Computed values

WC run on TaW2N3 [P4/mmm] finished: V/N = 11.8 A^3/atom
PET-MAD-S 1.6 (machine-learned potential) run on Li₂InAlS₄ [I-42m, No. 121] finished: V/N = 21.1 A^3/atom
LDA run on Cs₂Ba₂AsSb [P4mm, No. 99] finished: V/N = 44.6 A^3/atom
PET-MAD-S 1.6 (machine-learned potential) run on Ag₄Zn₂InGa [Cmmm, No. 65] finished: V/N = 17.1 A^3/atom
rVV10 run on bismuth sulfobromide [P3m1, No. 156] finished: V/N = 30.3 A^3/atom [lab value: BiSBr (Pnma): volume = 26.00 Å³/atom (diffraction)]
GFN1-xTB (tight binding) run on SiSn [R-3m, No. 166], under uniaxial strain of -0.5% in the [0001] direction finished: V/N = 26.4 A^3/atom
GGA-PBEsol run on K₂LiInBr₂Cl₄ [P1, No. 1] finished: V/N = 32.2 A^3/atom
SOGGA11 run on SrGeF [R-3m, No. 166] (remark: doubtful: it relaxed to a cell whose proportions differ from the given one's by over 8%) finished: V/N = 23.9 A^3/atom
TM run on Cu₂PtAl₃ [Cmmm, No. 65] finished: V/N = 13.4 A^3/atom
GGA-PBEsol run on Na₆Al₂As₃P [Cm, No. 8] finished: V/N = 23.5 A^3/atom
GGA-PBEsol run on Nb₃RuCN₂ [Imm2, No. 44] finished: V/N = 11.5 A^3/atom
r²SCAN run on AlB₅P₅As [Pm, No. 6], under uniaxial strain of +1% in the [010] direction finished: V/N = 13.5 A^3/atom
HISS run on germanium carbide [Ama2, No. 40] finished: V/N = 16.1 A^3/atom
GGA-PBEsol run on stannite-type copper zinc germanium sulfide, biaxially strained by -1% in the (001) plane finished: V/N = 18.0 A^3/atom
GGA-PBEsol run on BaSrSnS₄ [Ama2, No. 40] finished: V/N = 27.7 A^3/atom
CHGNet 0.3.0+D3(BJ) (machine-learned potential) run on Ga₄Te₃Se₃ [P1, No. 1], under an applied pressure of 6 GPa finished: V/N = 23.5 A^3/atom
GGA-PBEsol run on Ir₂CoNi [C2/m, No. 12] finished: V/N = 12.5 A^3/atom
LDA run on SiGeCl₄ [Pmn2₁, No. 31], biaxially strained by +1% in the (100) plane finished: V/N = 26.0 A^3/atom
GGA-PBEsol run on AgMn2InTe4 [I-42m] finished: V/N = 30.8 A^3/atom
HSE12 run on Rb₄Li₂BiSb [Amm2, No. 38], under uniaxial strain of +3% in the [001] direction finished: V/N = 41.0 A^3/atom
PET-OMAD-S (machine-learned potential) run on NaAg3SiSe4 [P-43m] finished: V/N = 28.5 A^3/atom
HISS run on BaSrAgBi [F-43m, No. 216] finished: V/N = 35.3 A^3/atom
TM run on BaSr2Ca2O5 [C2/m] finished: V/N = 16.7 A^3/atom
GGA-PBEsol run on In2ScGaN4 [R3m] finished: V/N = 11.4 A^3/atom